| crystal | symmetry | theory | bulk modulus [GPa] | experiment |
|---|---|---|---|---|
| monoclinic LaN₃Ta | Cm, #8 | r2SCAN | 148 | - |
| orthorhombic Cd₂Se₃Zn | Imm2, #44 | r2SCAN+rVV10 | 58 | - |
| Sr32TaV7N32 | P1 | r2SCAN | 68 | - |
| monoclinic Ba₂Hf₃O₈ | C2/m, #12 | r2SCAN | 112 | - |
| tetragonal ordered AlSb₀.₅As₀.₅ | P4̄m2, #115 | r2SCAN+rVV10 | 66 | - |
| orthorhombic lanthanum iodide | Cmcm, #63 | r2SCAN+rVV10 | 20 | - |
| hexagonal InNSc₂ | P6₃/mmc, #194 | r2SCAN | 108 | - |
| tetragonal Ga₈GeSb₄SnTe₂ | P4̄2m, #111 | r2SCAN+rVV10 | 53 | - |
| Lu3Ru2Cd | P4/mmm | r2SCAN+rVV10 | 100 | - |
| monoclinic As₄Mo₃Ti | Pm, #6 | r2SCAN+rVV10 | 164 | - |
| tetragonal Ir₃Si | I4/mcm, #140 | PBEsol | 329 | - |
| hexagonal In₃Pt₂Tb₃ | P6̄2m, #189 | r2SCAN | 89 | - |
| monoclinic Ca₁₆O₃₂RuSi₇ | Cm, #8 | r2SCAN | 97 | - |
| CaAuBi | F-43m | r2SCAN+rVV10 | 61 | - |
| rhombohedral MgNSc₂ | R3̄m, #166 | r2SCAN | 80 | - |
| cubic CGe₂Nb₄ | Fd3̄m, #227 | r2SCAN | 211 | - |
| SbTeI | P3m1 | r2SCAN+D4 | 20 | - |
| tetragonal BaO₄RuSr | I4mm, #107 | r2SCAN | 132 | - |
| rhombohedral Cu₃LiNi₂ | R3̄m, #166 | r2SCAN+rVV10 | 149 | - |
| orthorhombic Cu₃GeO₄ | Cmcm, #63 | r2SCAN+rVV10 | 69 | - |
| tetragonal BiF₈KSr₂ | I4/mmm, #139 | r2SCAN | 69 | - |
| orthorhombic NaPb₄Se₅ | Immm, #71 | r2SCAN+rVV10 | 48 | - |
| orthorhombic Ba₂HPd₁₀ | Cmm2, #35 | r2SCAN | 108 | - |
| triclinic Ga₃N₂₀O₅₆Rh | P1, #1 | r2SCAN+rVV10 | 18 | - |
| rhombohedral CoGa₄ | R3̄m, #166 | r2SCAN+rVV10 | 83 | - |
| BaGeF6 | R-3m | r2SCAN | 60 | - |
| rhombohedral gallium(III) sulfide | R3̄m, #166 | r2SCAN+rVV10 | 47 | Ga2S3 (Cc): bulk modulus 47 GPa (powder, high-pressure X-ray diffraction) |
| cubic Al₁₆Rh₇Zr₆ | Fm3̄m, #225 | r2SCAN | 153 | - |
| cubic AlCu₃S₄ | P4̄3m, #215 | r2SCAN | 89 | - |
| orthorhombic calcium thiogallate | Cccm, #66 | r2SCAN+rVV10 | 47 | - |
| TiSe5 | Cmcm | r2SCAN+rVV10 | 32 | - |
| monoclinic N₆ScY₅ | C2/m, #12 | r2SCAN+rVV10 | 178 | - |